At the r2SCAN+D3(BJ) level, HfSSe (P3m1, No. 156) shows a volume per atom of 23.8 Å^3/atom.
According to PET-OMat-S (machine-learned potential), AgCuIn2Se4 (I-42m) has an elastic constant C44 of 23.77 GPa, a ν (Hill average) of 0.348, a speed of sound (longitudinal, polycrystalline) of 3.594 km/s, a transverse sound velocity v_t of the polycrystalline aggregate of 1.737 km/s and a Debye temperature from elastic constants of 193.6 K.
At the LDA level, In₂GaBSb₄ (Pmm2, No. 25) shows an E_form of 0.15 eV per atom.
At the r²SCAN level, HfMnCoRh (F4̄3m, No. 216) shows a net magnetic moment μ of 1.27 μB per atom.
According to r2SCAN+rVV10, LaTiBiO₆ (P312, No. 149) has an effective mass of electrons of 0.63 m_e.
According to vdW-DF3-opt1, BaMgAsBr (P4/nmm, No. 129) has a lowest optical-branch frequency at the BZ center (negative for an imaginary mode) of 51.42 cm⁻¹.
According to HSE06, Ag2CuGaF6 (C2/m) (remark: doubtful: it relaxed to a cell whose proportions differ from the given one's by over 8%) has an E_form of -1.81 eV per atom.
At the PBEsol level, BaPbW₂O₈ (I4̄m2, No. 119) (remark: doubtful) shows a harmonic average of the effective mass of holes over crystal directions of 1.627 m_e.
According to v2-sregTM, Cu2AlGa3O8 (R-3m) has a net magnetic moment μ of 0.14 μB per atom.
According to HSE06, AgCo₄Sn (F4̄3m, No. 216) has an average DOS within approximately ±0.2 eV of the Fermi level of 0.565 states/eV per atom, a degree of spin polarisation around E_F of -44.48 % and a maximum spin magnetic moment on a single atom of 2.151 μB.
At the r²SCAN level, Hf₈Pd (I4/mmm, No. 139) shows a mass density of 13.30 g/cm3, a nearest-neighbor distance averaged over all atoms of 3.093 Å, a unit-cell edge length a of 9.318 Å, a unit cell dimension c of 4.413 Å and a mean radius of the first coordination shell around the hafnium site of 3.223 Å.
At the HSE06 level, Al2PSb (Pmc21) (-0.5% biaxial strain in the (001) plane) shows a calculated VBM–CBM gap of 1.46 eV.
At the PET-MAD-S 1.6 (machine-learned potential) level, Y₄HfZrN₆ (C2/m, No. 12) ((001)-plane biaxial strain: -2.4%) shows a volume per atom of 13.1 Å^3/atom.
At the PET-OMAD-S+D3(BJ) (machine-learned potential) level, CdHgZn₂Se₄ (P3m1, No. 156) shows a lowest optical-branch frequency at the BZ center (negative for an imaginary mode) of 19.10 cm⁻¹.
According to HSE06, Ti₆Mn₃Al₂Tl (Cmmm, No. 65) has a volume per atom of 15.0 Å^3/atom.
At the HISS level, RbCdIrBr₅Cl (P1, No. 1) (remark: doubtful) shows an effective mass of electrons of 2.29 m_e.
At the vdW-DF-cx level, LiIn2AsS2 (I-4m2) shows an effective mass of electrons of 0.10 m_e.
According to PBEsol, LiTaPtHg (F4̄3m, No. 216) has an elastic constant C44 of 100.4 GPa, a ν (Hill average) of 0.353, a speed of sound (longitudinal, polycrystalline) of 3.998 km/s, a transverse sound velocity v_t of the polycrystalline aggregate of 1.905 km/s and a Debye temperature from elastic constants of 254.9 K.
According to MACE-MPA-0+D3(BJ) (machine-learned potential), Ti2Sn3S10 (P-3m1) has a lowest optical-branch frequency at the BZ center (negative for an imaginary mode) of 18.71 cm⁻¹.
At the r²SCAN level, ScZr₄Sn (Cmmm, No. 65) shows a mass density of 6.379 g/cm3, a nearest-neighbor distance averaged over all atoms of 3.081 Å, a unit-cell edge length a of 4.396 Å, a unit cell dimension b of 14.50 Å, a unit cell dimension c of 4.318 Å and an average of the 12 shortest interatomic distances from the Sn site of 3.221 Å.
Experiment gives HfTiTe4 (P2/m) c = 6.578 Å (X-ray diffraction, on the paper's own axes). According to r2SCAN+D3(BJ), HfTiTe₄ (P2/m, No. 10) (P = 1.5 GPa) has a unit-cell edge length a of 6.477 Å, a unit cell dimension b of 3.834 Å, a unit cell dimension c of 6.660 Å, a mass density of 7.397 g/cm3, a nearest-neighbor distance averaged over all atoms of 2.785 Å and a shortest Ti nearest-neighbour distance of 2.770 Å.
According to r²SCAN, Cd₃ZnTe₄ (Pmm2, No. 25) has an effective mass of electrons of 0.10 m_e.
At the PBEsol level, TiSi4C5 (I-4) (+3.6% biaxial strain in the (001) plane, other dimensions held) (remark: without LO-TO splitting) shows a highest Γ-point phonon frequency of 736 cm⁻¹.
According to PBEsol, chalcopyrite-type CuPN₂ (under uniaxial strain of -3.6% in the [001] direction, other dimensions fixed) (remark: without LO-TO splitting) has a highest Γ-point phonon frequency of 1020 cm⁻¹.